Calculated properties

1. WZ AlAs: DFT (PBE) volume 24 Å³ per atom [experiment: AlAs (F-43m): volume 22.67 Å³/atom (diffraction)]
2. Fe5Pt3Ni4 (Pm), +2.4% biaxial strain in the (001) plane: optB88-vdW density of states within about 0.4 eV of the Fermi level 0.969 states/eV per atom, spin polarisation near the Fermi level -45.87 %, largest spin moment on one atom 2.895 μB
3. LaMnAsBi (I4/mmm, No. 139): DFT (PBEsol) density of states within about 0.2 eV of the Fermi level 1.105 states/eV per atom, largest spin moment on one atom 2.825 μB
4. NaLiHg (P-6m2): RPBE lowest optical phonon at the zone centre (negative if imaginary) -34.87 cm⁻¹
5. ideal beta-cristobalite GeO$_{2}$ (Fd$\bar{3}$m, No. 227): PET-OMAD-S (machine-learned potential) volume 21 Å³ per atom [experiment: GeO2 (P42/mnm): volume 9.26 Å³/atom (diffraction)]
6. Al$_{2}$PAs (R3m, No. 160): DFT (PBEsol) (remark: without LO-TO splitting) top optical phonon 416 cm⁻¹
7. Cu$_{3}$GeO$_{4}$ (Cm, No. 8), on the lattice of Sn3GeO4: DFT (PBE) net moment 0.0 μB per atom
8. Sc$_{4}$Cr$_{6}$RuGe$_{6}$ (I4mm, No. 107): DFT (PBE) lattice constant a 8.193 Å, lattice constant c 8.156 Å
9. Sn$_{2}$S$_{3}$Se, two-dimensional crystal: MS2 calculated smallest direct gap 1.554 eV
10. GeSi$_{2}$N$_{4}$ (P2$_{1}$/m, No. 11), +0.8% biaxial strain in the (001) plane: HSE06@PBE calculated band gap 4.8 eV
11. YScN$_{2}$ (I4$_{1}$/amd, No. 141): PET-OMat-S+D3(BJ) (machine-learned potential) bulk modulus 176 GPa
12. ZrSn3S8, sheet: DFT-LDA mean electron mass 0.36 electron masses
13. La2Ti2O7 (Cmc21): DFT (PBEsol) lowest optical phonon at the zone centre (negative if imaginary) 49.65 cm⁻¹
14. hcp Ru (P63/mmc), -2.4% biaxial strain in the (10-10) plane: GFN1-xTB (tight binding) (remark: without LO-TO splitting) top optical phonon 255 cm⁻¹
15. CdZnO$_{2}$ (P3m1, No. 156), -1.5% biaxial strain in the (0001) plane: DFT (PBEsol) calculated band gap 0.0 eV
16. ZrTiCo2P2 (P-4m2): GW (G₀W₀@PBE) calculated smallest direct gap 2.008 eV